Simulation summary

1. LaMnIn5 (space group P4/mmm, tetragonal): PET-OMat-S (machine-learned potential) E_form -0.25 eV per atom
2. NaYSSe (space group R3m, rhombohedral): SevenNet-0 (machine-learned potential) E_form -1.79 eV per atom
3. Hf2Ir2Co2InSn (space group P-4m2, tetragonal): r2SCAN E_form -0.54 eV per atom
4. Sn3Sc6Te11Se (space group Cm, monoclinic): rev-vdW-DF2 E_form -0.96 eV per atom
5. CrCu5As (space group P4/mmm): WC (remark: not the ground state; doubtful: it includes the strain energy of another functional's geometry) E_form 0.25 eV per atom
6. Ag2In4BiSbTe4 (space group C222, orthorhombic): r2SCAN E_form -0.29 eV per atom
7. NbGe7C8 (space group P3m1, trigonal): HSE06 (remark: doubtful: it includes the strain energy of another functional's geometry) E_form 0.36 eV per atom
8. IrPd2AgO6 (space group R3, rhombohedral): r2SCAN E_form -0.46 eV per atom
9. MgAg2F12 (space group P-4m2): SevenNet-l3i5+D3(BJ) (machine-learned potential) (remark: doubtful: it relaxed to a cell whose proportions differ from the given one's by over 8%) E_form -1.10 eV per atom
10. Mg4S2SeTe (space group P-4m2, tetragonal): PBEsol E_form -1.19 eV per atom
11. NaIrF6 (space group R-3m, rhombohedral): r2SCAN E_form -2.00 eV per atom
12. Cs2GeBr4 (space group I4/mmm, tetragonal): HSE06 E_form -1.44 eV per atom
13. Fe5Ge (space group P-3m1, trigonal): PET-OMat-S (machine-learned potential) E_form -0.08 eV per atom
14. W3Pt2Ni (space group P4/mmm, tetragonal): r2SCAN E_form -0.09 eV per atom
15. Sc5Bi (space group Cmmm, orthorhombic): r2SCAN E_form -0.26 eV per atom
16. CaNi3Sn4O12 (space group Im-3): PBE+U E_form -1.90 eV per atom
17. ZrS5 (space group Cmcm, orthorhombic): r2SCAN+D3(BJ) E_form -0.87 eV per atom
18. Pt5CuAl4 (space group P4/mmm, tetragonal): r2SCAN E_form -0.90 eV per atom
19. β-indium monoselenide, relaxed from P63/mmc: RPA@r2SCAN E_form -0.62 eV per atom; vs experiment: InSe (R3m): formation enthalpy -118 kJ/mol (at 298 K)
20. Al2TeSe (space group Ima2, orthorhombic): vdW-DF-cx (remark: doubtful: it includes the strain energy of another functional's geometry) E_form -0.37 eV per atom
21. BaVF6 (space group R-3m, rhombohedral): PBEsol E_form -3.27 eV per atom
22. MnIr2Al (space group P4/mmm, tetragonal): HSE06 E_form -0.79 eV per atom
23. Hf2CSe MAX phase: LDA (remark: doubtful: it includes the strain energy of another functional's geometry) E_form -1.32 eV per atom
24. Ag4Zn2SnSiO8 (space group P1): AM05 (remark: doubtful: it includes the strain energy of another functional's geometry) E_form -1.14 eV per atom
25. Hf2TaWCr8 (space group P-4m2, tetragonal): MS-B86bl E_form 0.05 eV per atom
26. In5P2Bi2Sb (space group C2): SG4 E_form 0.01 eV per atom
27. NiPtCo6 (space group P4/nmm, tetragonal): r2SCAN E_form -0.05 eV per atom
28. V2Ga3 (space group P-1, triclinic): AM05 (remark: doubtful: it includes the strain energy of another functional's geometry) E_form -0.21 eV per atom
29. titanium dioxide (space group P6222, hexagonal), relaxed from P6222: LDA E_form -3.17 eV per atom; vs experiment: TiO2 (phase not stated): formation enthalpy -939.7 kJ/mol (298.15 K)
30. MgSn2ZnTe4 (space group P2/m): WC E_form -0.39 eV per atom
31. MgSc3Au2 (space group P4/mmm, tetragonal): TM (remark: doubtful: it includes the strain energy of another functional's geometry) E_form -0.50 eV per atom
32. Co6HfGe4 (space group P-6m2, hexagonal): r2SCAN E_form -0.17 eV per atom